DFT results

compound, symmetry, case, theory, remark, result, measured
WTe2, -, two-dimensional (2D) nanosheet, r2SCAN, -, "near-Fermi-level density of states (DOS, window half-width ≈ 0.2 eV) 0.115 states/eV per atom", -
ordered W0.5Mo0.5S1.5Te0.5, -, two-dimensional (2D) nanosheet, r²SCAN+SOC, -, calculated energy gap 1.49 eV, -
ordered GeS0.25Te0.75, Pm, -, GLLB-SC, doubtful, electron effective mass 0.20 m0, -
In6PAs5, P3m1, -, MACE-MPA-0 (machine-learned potential), -, lowest zone-center optical phonon frequency (negative if imaginary) 26.82 cm^-1, -
Ga2AlAs3, P3m1, in the unit cell of Ga2AlP3, PBEsol, without LO-TO splitting, ω_max(Γ) 417 cm^-1, -
BaPbZr2O6, Pmm2, -3% biaxial strain in the (001) plane, HSE06@PBE, -, calculated smallest direct gap 5.108 eV, -
HgSO4, Pmn2_1, -, MACE-MPA-0 (machine-learned potential), -, atomic volume 13.8 Å^3/atom, volume = 12.59 Å³/atom (diffraction)
Sc3AlN4, Pm-3m, -, r2SCAN, without LO-TO splitting, ω_max(Γ) 576 cm^-1, -
ordered Hf0.25Ti0.75N, C2/m, ε_biax = -1% in the (100) plane, PET-OMAD-S (machine-learned potential), -, atomic volume 9.8 Å^3/atom, -
TiSiO4, Cmmm, ε_biax = +3% in the (001) plane, B3LYP, -, calculated smallest direct gap 3.000 eV, -
Ni7Au, P4/mmm, -1.5% biaxial strain in the (001) plane, PBE, -, calculated energy gap 0.00 eV, -
ordered Si0.5Ge0.25Sn0.25, P3m1, -, PET-MAD-S 1.6 (machine-learned potential), without LO-TO splitting, ω_max(Γ) 447 cm^-1, -
IrCu, R-3m, -, optB88-vdW, doubtful: it includes the strain energy of another functional's geometry, formation energy from the elements 0.11 eV/atom, -
TaTiPd2Si4, Pm, at 2.5 GPa, PBEsol, -, "near-Fermi-level density of states (DOS, window half-width ≈ 0.2 eV) 0.370 states/eV per atom", -
Sr2CuO2I2, -, two-dimensional (2D) nanosheet, PBE, -, work function 6.08 eV, -
B3 AlP, -, -, r²SCAN+D3(BJ), -, calculated energy gap 1.92 eV, "band gap = 2.45 eV (300 K, indirect absorption edge)"